Simulation summary

According to HSE06+D3, CuSbTeSe (Pnma) has a theoretical E_g (direct) of 1.41 eV, a D_calc of 6.55 g/cm³ and an energy relative to competing phases of 21 meV/atom.

At the HSE level, MgTe (magnesium telluride) (Fm-3m) shows a theoretical E_g (direct) of 3.09 eV. Experimentally, MgTe (F-43m) has a band gap of 3.5 eV (quoted in the Experimental column of Table 1).

According to HSE, CdSbAs (I2_12_12_1) has a theoretical E_g (direct) of 1.29 eV.

According to HSE06+D3, SnS (tin(II) sulfide) (Pnma) has a theoretical E_g (direct) of 1.21 eV, a D_calc of 5.43 g/cm³ and an energy relative to competing phases of -101 meV/atom. As measured, it has a smallest direct gap of 1.3 eV (alpha-SnS, orthorhombic Pnma, single crystal, 300 K, spectroscopic ellipsometry) and a density of 5.08 g/cm³ (orthorhombic).